Calculated properties

Si3GeSn2 (I-4m2), +4.5% shear strain between [001] and [110] | vdW-DF | calculated band-gap energy: 0.2 eV
vanadium(II) selenide (Cmcm) | LDA | calculated band-gap energy: 0.2 eV
Ga2AlPAs2 (Imm2) | HSE06@PBE | calculated band-gap energy: 1.8 eV
Li2NbBiO6 (R3), -1.5% biaxial strain in the (0001) plane | HSE06@PBE | calculated band-gap energy: 3.0 eV
RhCu (Cmmm), at 6 GPa | revTPSS | calculated band-gap energy: 0.0 eV
Ge2SiN4 (Cc), +2.4% biaxial strain in the (001) plane, other dimensions held | HSE06@PBE | calculated band-gap energy: 3.4 eV
ordered Al0.75Ga0.25N (Pm-3m), +1.5% biaxial strain in the (001) plane | PBEsol | calculated band-gap energy: 1.6 eV; vs experimental value: Al0.75Ga0.25N (alloy, P63mc): band gap 5.2 eV (film, doped, 295 K, photoluminescence)
PbSi5Ge6 (Pmm2) | PBEsol | calculated band-gap energy: 0.0 eV
ordered W0.5Mo0.5SSe (P3m1), +1% biaxial strain in the (0001) plane | PBE+D3(BJ) | calculated band-gap energy: 0.3 eV; vs experimental value: W0.5Mo0.5SSe (alloy, P63/mmc): optical gap 1.74 eV (nanostructure, UV-Vis absorbance)
gallium sesquioxide (Ia-3) | PBEsol | calculated band-gap energy: 2.5 eV; vs experimental value: Ga2O3 (β, C2/m): band gap 4.7 eV
rock-salt KCl (Fm-3m), at 3 GPa | HSE06@PBE | calculated band-gap energy: 6.9 eV; vs experimental value: KCl (NaCl type, Fm-3m) at ambient pressure: band gap 8.5 eV
B1 titanium(IV) carbide, at 3 GPa | PBE | calculated band-gap energy: 0.0 eV
ordered Mg0.5Zn0.5Cl2 (C2/m), +3.6% biaxial strain in the (100) plane, other dimensions held | PBE+D3(BJ) | calculated band-gap energy: 4.1 eV
huanzalaite (magnesium wolframate), -0.8% biaxial strain in the (100) plane | PBE0@PBE | calculated band-gap energy: 5.9 eV; vs experimental value: unstrained MgWO4 (wolframite, monoclinic, P2/c): band gap 4.06 eV
BaMgS2 (R-3m) | HSE06@PBE | calculated band-gap energy: 2.8 eV
ordered Ge0.5Si0.5O2 (Pmma) | PBE0@PBE | calculated band-gap energy: 6.8 eV
lutetium nickel borocarbide (I4/mmm), +2.4% biaxial strain in the (110) plane | optB88-vdW | calculated band-gap energy: 0.0 eV; vs experimental value: unstrained LuNi2B2C (I4/mmm): band gap 0 eV (a metal, no gap)
ordered Ge1.5Si1.5N4 (Cc), -0.5% biaxial strain in the (100) plane | HSE06@PBE | calculated band-gap energy: 5.0 eV
NaBiSSe (I4_1md), -1% biaxial strain in the (110) plane | HSE06@PBE (remark: doubtful: the k-points may have missed a band edge, or a crossing of bands) | calculated band-gap energy: 1.0 eV
LuInTa2O8 (P2), +3% biaxial strain in the (001) plane | r²SCAN | calculated band-gap energy: 4.1 eV
Zr3Sn3N8 (R3m), on the lattice of Zr3Ge3N8 | HSE06@PBE | calculated band-gap energy: 1.6 eV
SnSe2O6 (Pa-3) | HSE06@PBE | calculated band-gap energy: 4.7 eV
chromite (FeCr2O4) | HSE03 | calculated band-gap energy: 0.0 eV; vs experimental value: FeCr2O4 (Fddd): band gap 2.5 eV (single crystal, 10 K, optical conductivity onset from reflectivity)
TiReS2Te2 (P-6m2), at 1 GPa | rev-vdW-DF2 | calculated band-gap energy: 0.0 eV